Computed values

We ran DFT (LDA) on rhombohedral GeSb2S4 (R-3m) (-1% biaxial strain in the (0001) plane) and found that its cell volume per atom is 21 Å3/atom.
We ran BLYP on hexagonal LiAuSe (P63/mmc) and found that its cell volume per atom is 23 Å3/atom.
We ran DFT-PBE on trigonal FeCoNi (P3m1) (+1% biaxial strain in the (0001) plane) and found that its cell volume per atom is 11 Å3/atom.
We ran Stillinger-Weber (force field) on tetragonal CdZn2S2Se (I-4m2) (+2% uniaxial strain along [100]) and found that its cell volume per atom is 23 Å3/atom.
When hexagonal In2SeS (P-6m2) (+1% biaxial strain in the (0001) plane) is calculated with PET-MAD-S 1.6+D3(BJ) (machine-learned potential), the cell volume per atom is 28 Å3/atom.
When monoclinic Mg5ZnO6 (C2/m) is calculated with DFT-PBE, the cell volume per atom is 10 Å3/atom.
When SnSi3O8 (C2/m) (-2% biaxial strain in the (010) plane) is calculated with rigid-ion Morse (force field), the cell volume per atom is 9 Å3/atom.
We ran DFT-PBEsol on orthorhombic GaBNAs (Pmm2) and found that its cell volume per atom is 13 Å3/atom.
We ran MS2 on rock salt scandium mononitride and found that its cell volume per atom is 11 Å3/atom. In experiments on it, the volume is 11.39 Å³/atom (diffraction).
When Cd2MnS3 (Imm2) (+2.25% uniaxial strain along [010]) is calculated with CHGNet 0.3.0+D3(BJ) (machine-learned potential), the cell volume per atom is 24 Å3/atom.
When TbZn2Ga (Fm-3m) is calculated with MACE-MPA-0 (machine-learned potential), the cell volume per atom is 18 Å3/atom.
When trigonal AlB2P2As (P3m1) (+1% biaxial strain in the (10-10) plane) is calculated with DFT-r2SCAN, the cell volume per atom is 15 Å3/atom.
When ZnB2CGe (Pmn21) is calculated with DFT-PBEsol, the cell volume per atom is 12 Å3/atom.
When tetragonal potassium chloroplatinite (P4/mmm) is calculated with DFT-PBEsol, the cell volume per atom is 29 Å3/atom. Experimentally, it has a volume of 29.23 Å³/atom (diffraction).
We ran GFN1-xTB (tight binding) on PbGe5C2 (P3m1) (at 4 GPa) and found that its cell volume per atom is 18 Å3/atom.
We ran PET-OMat-S (machine-learned potential) on monoclinic TiGeSi (P2) (at 12 GPa) and found that its cell volume per atom is 14 Å3/atom.